First-principles data

DFT-HSE06 gives In1 Sn3 Te4 (P4/mmm, tetragonal) a density of electronic states g(E) within roughly 0.4 eV on either side of the Fermi level of 0.208 states/eV per atom. SCAN gives Pb6 Sr1 Y1 (Fm-3m, cubic) a density of electronic states g(E) within roughly 0.4 eV on either side of the Fermi level of 0.471 states/eV per atom. DFT-PBEsol predicts that a neutral H interstitial in Zr5Ti3N8 (P2/m) (32-atom cell) has a density of electronic states g(E) within roughly 0.4 eV on either side of the Fermi level of 0.360 states/eV per atom. DFT-HSE06 gives a neutral Fe vacancy in Fe1 Ni1 Zn2 (P4mm, tetragonal) (32 atoms per supercell) a density of electronic states g(E) within roughly 0.4 eV on either side of the Fermi level of 0.261 states/eV per atom, a degree of spin polarisation around E_F of -22.32 %, a net spin magnetic moment per cell of 25.26 μB and a maximum local spin moment of 3.270 μB. DFT-PBEsol gives Pd2 S1 Se1 Te2 (P2_1, monoclinic) a density of electronic states g(E) within roughly 0.4 eV on either side of the Fermi level of 0.433 states/eV per atom. DFT-PBEsol predicts that Cr1 Cu2 Pt9 (P4/mmm, tetragonal) has a density of electronic states g(E) within roughly 0.4 eV on either side of the Fermi level of 1.018 states/eV per atom, a degree of spin polarisation around E_F of 16.10 % and a maximum local spin moment of 2.377 μB. HSE12s+SOC predicts that Bi7 Hf4 Sb1 (I-42m, tetragonal) (remark: doubtful) has a density of electronic states g(E) within roughly 0.4 eV on either side of the Fermi level of 0.316 states/eV per atom. r2SCAN+D3(BJ) gives Cu4 O3 (I4_1/amd, tetragonal) a density of electronic states g(E) within roughly 0.4 eV on either side of the Fermi level of 0.164 states/eV per atom, a degree of spin polarisation around E_F of -8.07 % and a maximum local spin moment of 0.628 μB. As measured, it has an ordered moment of 0.46 μB (for Cu, on Cu²⁺, the only magnetic site, by neutron diffraction, on a natural single crystal).